compound, symmetry, case, functional, result, expt.
RbO, P6₃/mmc, -, MACE-MPA-0 (machine-learned potential), formation energy -1.1 eV per atom, Rb2O2 (Immm): formation enthalpy = -472 kJ/mol (298 K)
Sc2TaVO8, I-4, "-3% biaxial strain in the (001) plane, other dimensions held", DFT-r2SCAN, mean electron effective mass 3.42 electron masses, -
cubic BAs, F-43m, -, HSE06+D3(BJ), calculated band gap 1.9 eV, "band gap = 1.82 eV (cubic (zinc blende), single crystal, 300 K, UV-visible absorption)"
InAlPSb, P3m1, -, DFT-PBEsol, volume 27 Å³ per atom, -
ordered W₀.₅Mo₀.₅Te₂, P-6m2, -, HSEsol, calculated band gap 1.2 eV, -
RuCoPtNi, Pmmm, -, DFT-PBEsol, calculated band gap 0.0 eV, -
PtNbSi₂, P2₁/m, at 6 GPa, DFT-PBEsol, lattice constant a 4.847 Å; lattice constant b 3.248 Å; lattice constant c 7.454 Å; density 9.812 g/cm³; mean distance to the nearest neighbour 2.412 Å; mean distance from the Pt site to its 6 nearest neighbours 2.564 Å, -
ordered Al₀.₇₅Ga₀.₂₅Sb, P-43m, "(001) biaxial strain, ε = +1%", PET-OMAD-S (machine-learned potential), volume 29 Å³ per atom, -